When C12H6Br4 (C2/c) is measured, the volume is 14.44 Å³/atom (110 K, diffraction). With r2SCAN+rVV10, we obtain for monoclinic C$_{12}$H$_{6}$Br$_{4}$ in C2/c, No. 15 a volume per atom of 14 A^3/atom.
With DFT (r2SCAN), we obtain for Hg2Te2O7 in C2/c a single-crystal elastic constant C46 of 3.6 GPa.
With DFT (r2SCAN), we obtain for TiIrZn2 in Pmmn an average Bader charge of Ti of 1.46 e, an average Bader charge of Ir of -1.55 e and an average Bader charge of Zn of 0.04 e.
In the lab, ZnO (wurtzite, P63mc) shows a band gap of 3.37 eV (bulk). With hybrid DFT (HSE06), we obtain for hexagonal zinc oxide in P6$_{3}$mc, No. 186 a calculated band gap of 2.4 eV.
With hybrid DFT (HSE06), we obtain for monoclinic barium iron iodide BaFe$_{2}$I$_{8}$ in C2/m, No. 12 a largest sphere-integrated Fe moment magnitude of 3.88 μ_B and a largest sphere-integrated I moment magnitude of 0.12 μ_B.
Calculations on orthorhombic scandium nickel germanide ScNiGe in Pnma, No. 62 with DFT (r2SCAN) yield an unscreened plasma frequency of 3.54 eV, a √⟨v_F²⟩ of 4.11 ×10⁵ m/s, a product of resistivity and mean free path of 16.9 ×10⁻¹⁶ Ω m², a lowest free-carrier plasma energy of 2.82 eV, a largest intraband plasma frequency of 4.45 eV and a best-axis ρλ of 10.6 ×10⁻¹⁶ Ω m².
With DFT (r2SCAN), we obtain for AgHfGe2O7 in C2 an energy offset ΔE to the next same-spin valence band of 0.28 eV.
With DFT (r2SCAN), we obtain for tetragonal Au$_{2}$Ga$_{2}$Bi intermetallic in I4/mmm, No. 139 a minimum gold–gallium bond distance d$_{min}$ of 2.63 Å and a minimum gold–bismuth bond distance d$_{min}$ of 3.19 Å.
Calculations on tetragonal thallium manganese tin telluride Tl$_{2}$MnSnTe$_{4}$ in I$\bar{4}$2m, No. 121 with r2SCAN+rVV10 yield an electron mass m* in the basal (ab) plane of 0.29 m0 and an electron effective mass m$_{e}$* along the c direction of 0.34 m0.
With DFT (r2SCAN), we obtain for monoclinic strontium gallium germanide Sr$_{3}$Ga$_{4}$Ge$_{2}$ in C2/m, No. 12 a single-crystal elastic constant C46 of -8.3 GPa.
With hybrid DFT (HSE06), we obtain for orthorhombic copper ruthenium oxide CuRuO$_{4}$ in Pnc2, No. 30 a calculated band gap of 1.1 eV.
Calculations on cubic YMgPdPt intermetallic in F$\bar{4}$3m, No. 216 with DFT (r2SCAN) yield an average Bader volume per Y atom of 13.8 Å³, an average Bader volume per Mg atom of 6.1 Å³, an average Bader volume per Pd atom of 24.9 Å³ and an average Bader volume per Pt atom of 30.2 Å³.
Calculations on Li3Pb2NpS6 in C2/m with DFT (r2SCAN) yield a Pb-site V$_{zz}$ of 2.78 ×10²¹ V/m² and an EFG asymmetry parameter η at the Pb site of 0.83.
Calculations on cubic CaAg$_{4}$In intermetallic in F$\bar{4}$3m, No. 216 with DFT (r2SCAN) yield an unscreened plasma frequency of 5.40 eV, a √⟨v_F²⟩ of 7.12 ×10⁵ m/s and a product of resistivity and mean free path of 13.1 ×10⁻¹⁶ Ω m².
Calculations on SrLaON in Pmma with DFT (r2SCAN) yield an electron effective mass m$_{e}$* along the c direction of 0.30 m0, an electron effective mass along b of 0.41 m0 and an electron effective mass along the a axis of 0.68 m0.
Calculations on hexagonal LaRhPdSn intermetallic in P$\bar{6}$m2, No. 187 with DFT (r2SCAN) yield a volume-specific absorption cross-section σ$_{abs}$/V of a small sphere in H₂O (400–700 nm) of 22 μm²/μm³ and a volume-specific absorption cross-section σ$_{abs}$/V of a small sphere in H₂O (700–1350 nm) of 8.2 μm²/μm³.